First-principles data

Hf2TiRu3Fe3Ge3 (Imm2)
functional: GGA-PBEsol
lowest ω_opt(Γ) (< 0 if imaginary): 113.2 cm⁻¹

MoHfC (Fmmm)
functional: HSE
lowest ω_opt(Γ) (< 0 if imaginary): -106.2 cm⁻¹

InTi₆Ge (P6̄m2)
functional: GGA-PBEsol
lowest ω_opt(Γ) (< 0 if imaginary): 109.4 cm⁻¹
ab-plane electron-phonon resistivity at 300 K: 169.8 μΩ cm
300 K lattice-scattering resistivity along c: 62.85 μΩ cm
electron-phonon coupling parameter: 0.491
electron mean free path (EMFP) at 300 K: 2.241 nm

Ag7Sn (Fm-3m), +1.5% biaxial strain in the (111) plane
functional: r²SCAN
lowest ω_opt(Γ) (< 0 if imaginary): 56.33 cm⁻¹

γ-silicon nitride (Fd3̄m), uniaxial strain ε = +4.5% along [111]
functional: r²SCAN
lowest ω_opt(Γ) (< 0 if imaginary): 294.4 cm⁻¹
Tr(κL)/3 at 300 K: 72.42 W/mK
lattice thermal conductivity κ⊥ (normal to c) at 300 K: 75.92 W/mK
c-axis phonon thermal conductivity κph at T = 300 K: 65.43 W/mK
κl,avg (300 K, no isotope scattering): 73.91 W/mK
experiment: unstrained Si3N4 (P63/m): thermal conductivity 30 W/(m K) (ceramic, hot-pressed with sintering aids), thermal conductivity 69 W/(m K) (in the basal plane, 300 K); unstrained Si3N4 (β, P63/m): thermal conductivity 180 W/(m K) (along c, individual grain in sintered ceramic, thermoreflectance microscopy)

Re₄S₄Te₃Se (R3m), ε_biax = -0.5% in the (0001) plane
functional: r²SCAN
lowest ω_opt(Γ) (< 0 if imaginary): 93.36 cm⁻¹

CuIr₂Sc₃ (P4/mmm)
functional: GGA-PBEsol
lowest ω_opt(Γ) (< 0 if imaginary): 80.65 cm⁻¹
ab-plane electron-phonon resistivity at 300 K: 13.44 μΩ cm
300 K lattice-scattering resistivity along c: 9.821 μΩ cm
electron-phonon coupling parameter: 0.256
electron mean free path (EMFP) at 300 K: 14.27 nm

BiZr₂Sb (R3m), uniaxial strain ε = -2.25% along [0001]
functional: GGA-PBEsol
lowest ω_opt(Γ) (< 0 if imaginary): 109.2 cm⁻¹

inverse Heusler AlFeMn₂ (F4̄3m)
functional: HSE12
remark: doubtful
lowest ω_opt(Γ) (< 0 if imaginary): 162.7 cm⁻¹

Ni₃IrY₂ (R3̄m)
functional: PET-OMat-S (machine-learned potential)
lowest ω_opt(Γ) (< 0 if imaginary): 99.19 cm⁻¹

InTi₂ (Cmcm), ε_biax = -1.5% in the (001) plane
functional: GGA-PBEsol
lowest ω_opt(Γ) (< 0 if imaginary): 25.49 cm⁻¹

Pd₂Ti (I4/mmm), uniaxial strain ε = -1% along [001]
functional: HSE
lowest ω_opt(Γ) (< 0 if imaginary): 140.3 cm⁻¹

Ruddlesden-Popper ZrBa₂O₄ (I4/mmm)
functional: SevenNet-l3i5+D3(BJ) (machine-learned potential)
lowest ω_opt(Γ) (< 0 if imaginary): 77.78 cm⁻¹

RbSrCO3F (P-6m2)
functional: GGA-PBEsol
lowest ω_opt(Γ) (< 0 if imaginary): 84.82 cm⁻¹
average high-frequency dielectric constant: 2.449
orientationally averaged refractive index in the long-wavelength limit: 1.565
extraordinary minus ordinary refractive index: -0.116

TiKF₅ (Immm), lattice fixed to that of KZrF₅
functional: r²SCAN+D3(BJ)-ATM
lowest ω_opt(Γ) (< 0 if imaginary): -256.3 cm⁻¹
average high-frequency dielectric constant: 1.943
orientationally averaged refractive index in the long-wavelength limit: 1.394

In₅Hf (Cmmm)
functional: GGA-PBEsol
lowest ω_opt(Γ) (< 0 if imaginary): 38.06 cm⁻¹

MoHfS₃Te (P3m1), external pressure of 0.5 GPa
functional: r²SCAN+D3(BJ)
lowest ω_opt(Γ) (< 0 if imaginary): 24.22 cm⁻¹

Zn₂FePd₃ (P4/mmm), lattice fixed to that of Pd₃FeCu₂
functional: HSE
remark: doubtful: the run may have ended in a false, metastable or unconverged electronic or spin state
lowest ω_opt(Γ) (< 0 if imaginary): 84.81 cm⁻¹

AuBO2 (Fmmm)
functional: MACE-MPA-0 (machine-learned potential)
lowest ω_opt(Γ) (< 0 if imaginary): 72.64 cm⁻¹

LiKO (F4̄3m), lattice fixed to that of LiAgO
functional: GGA-PBEsol
lowest ω_opt(Γ) (< 0 if imaginary): 267.4 cm⁻¹

CuTiZr (I4mm)
functional: GGA-PBEsol
lowest ω_opt(Γ) (< 0 if imaginary): 152.6 cm⁻¹

antimony tribromide (P1̄), external pressure of 4 GPa
functional: SevenNet-l3i5+D3(BJ) (machine-learned potential)
lowest ω_opt(Γ) (< 0 if imaginary): 18.53 cm⁻¹

LuInSe2 (R3m), +1% biaxial strain in the (0001) plane, other dimensions held
functional: r²SCAN
lowest ω_opt(Γ) (< 0 if imaginary): 35.90 cm⁻¹

HfCaNa₂Te₄ (P2/m), ε_biax = -2.4% in the (001) plane, all other strains zero
functional: HSE
lowest ω_opt(Γ) (< 0 if imaginary): 49.75 cm⁻¹

Cd₂Rh₃Nb (P4/mmm)
functional: GGA-PBEsol
lowest ω_opt(Γ) (< 0 if imaginary): 93.82 cm⁻¹

HgHf₂I₂Br₂ (C2/m)
functional: r²SCAN
lowest ω_opt(Γ) (< 0 if imaginary): 13.12 cm⁻¹

NiPdAg₃ (P2/m), external pressure of 8 GPa
functional: GGA-PBEsol
lowest ω_opt(Γ) (< 0 if imaginary): 58.66 cm⁻¹

Pt₃Ti₂ZrSi₃ (P3m1), ε_biax = +2% in the (0001) plane
functional: GGA-PBEsol
lowest ω_opt(Γ) (< 0 if imaginary): 71.35 cm⁻¹
average high-frequency dielectric constant: 17.93
orientationally averaged refractive index in the long-wavelength limit: 4.234

In₂AuAg (P4/mmm), external pressure of 10 GPa
functional: HSE
lowest ω_opt(Γ) (< 0 if imaginary): 71.66 cm⁻¹

Rb2PtSe2 (Immm), +2.4% biaxial strain in the (100) plane
functional: GGA-PBEsol
lowest ω_opt(Γ) (< 0 if imaginary): 47.61 cm⁻¹
average high-frequency dielectric constant: 5.961
orientationally averaged refractive index in the long-wavelength limit: 2.442

vacancy-ordered double perovskite cesium zirconium bromide (Fm3̄m)
functional: rev-vdW-DF2
lowest ω_opt(Γ) (< 0 if imaginary): 39.79 cm⁻¹

Al₃GaP₃As (Pm)
functional: HSE
lowest ω_opt(Γ) (< 0 if imaginary): 84.22 cm⁻¹